Formula, Space group, System, experimental value, Method, Result
UMg2N2, P-3m1, -, -, r²SCAN, ΔHf -0.8 eV/atom
NbClF3, C2/m, -, -, r²SCAN+rVV10, density ρ 3.68 g/cm3; energy above the lowest-energy combination of other phases 25 meV per atom; energy of cohesion 5.00 eV/atom
BePtMn, P6_3/mmc, -, -, r²SCAN, density ρ 11.29 g/cm3; energy of cohesion 4.81 eV/atom; density of states at the Fermi level 0.417 per eV per atom
Sn2InSc, P4/mmm, -, -, r²SCAN, volume 24 A^3/atom
La2S3O12, C222, -, -, r²SCAN, magnetic moment per atom 0.0 μB/atom
SBrF6B, Cm, -, -, r²SCAN+D3, ΔHf -2.1 eV/atom
Pb12Rh4La, Im-3, -, -, r²SCAN, ΔHf -0.1 eV/atom
PdBaNaH3, P6_3/mmc, -, -, r²SCANh, magnetic moment per atom 0.0 μB/atom
Li3Si, Fm-3m, -, -, r²SCAN, volume 15 A^3/atom
ScKTe2, R-3m, -, -, HSE, calculated E_gap 1.6 eV
YbCeCsF6, F-43m, -, -, r²SCAN+U, magnetic moment per atom 0.1 μB/atom
Ir3Ca7, Im-3m, -, -, r²SCAN, magnetic moment per atom 0.0 μB/atom
CuMn2Cr2Se6, R-3, -, -, r²SCAN, site magnetic moment (max.) 4.22 μB; saturation magnetic polarisation Js 0.81 T; magnitude of the spin polarisation of the Fermi-level density of states 100 %; energetic preference for ferromagnetism over the lowest-lying alternative ordering 39 meV per magnetic atom
Ni2Hf3Ta2O13, Pmm2, -, -, GGA-PBE, magnetic moment per atom 0.0 μB/atom
Mn2MgNaSe4, I-4, -, -, r²SCAN, site magnetic moment (max.) 4.16 μB; saturation magnetic polarisation Js 0.49 T; magnitude of the spin polarisation of the Fermi-level density of states 100 %; energetic preference for ferromagnetism over the lowest-lying alternative ordering 15 meV per magnetic atom
LaIrH6, R-3m, -, -, HSE, calculated direct gap Eg^dir 4.03 eV; calculated band gap with SOC 3.33 eV
CrFe2O4, Imma, element: Fe, -, PBEsol+U+V (U and V by linear response), fundamental gap from Hubbard-corrected PBEsol (PBEsol+U+V) 2.48 eV
BeWCl5, C2/m, -, -, r²SCAN+U+rVV10, calculated E_gap 4.0 eV
monoclinic Cu2SiS3, Cc, -, -, r²SCAN, r2SCAN-calculated ε_inf 7.93
LiNbO3-type LiOsO3, R3c, -, -, r²SCAN, volume 10 A^3/atom
IrBiS, Pca2_1, -, "IrBiS (pyrite type, P213): density = 12.41 g/cm³ (298 K, ordered, X-ray density)", vdW-DF3-opt2, density ρ 12.09 g/cm3; energy above the lowest-energy combination of other phases 19 meV per atom
Zr3O4S2, I4/mmm, -, -, GGA-PBE, ΔHf -2.8 eV/atom
Cd3Cs2Te4, Ibam, -, "band gap = 2.45 eV (single crystal, direct, undoped)", GGA-PBE, calculated E_gap 1.6 eV
SnTe, Cmc21, -, SnTe (Fm-3m): volume = 31.11 Å³/atom (diffraction), r²SCAN+rVV10, volume 32 A^3/atom
TaAu2CuSe4, P-42m, -, -, r²SCAN, r2SCAN-calculated ε_inf 7.33
Re6WB3, P6_3mc, -, -, r²SCAN, incompressibility 378 GPa
Rb2KInF6, Fm-3m, -, -, GGA-PBE, magnetic moment per atom 0.0 μB/atom
CoZrCaSi, Pmc2_1, -, -, r²SCAN, ΔHf -0.4 eV/atom
CmRhAl, Pnma, -, -, r²SCAN, density ρ 10.67 g/cm3; energy above the lowest-energy combination of other phases -44 meV per atom; energy of cohesion 5.14 eV/atom; density of states at the Fermi level 0.58 per eV per atom
H3OCl, R3m, -, -, GGA-PBE, volume 15 A^3/atom
Ni2KF6, Fm-3m, -, -, r²SCAN+U, density ρ 3.87 g/cm3; energy above the lowest-energy combination of other phases 69 meV per atom; density of states at the Fermi level 0.14 per eV per atom
AlPb2Br7, P31m, -, -, DD-RSH-CAM with spin-orbit coupling, calculated E_gap 4.3 eV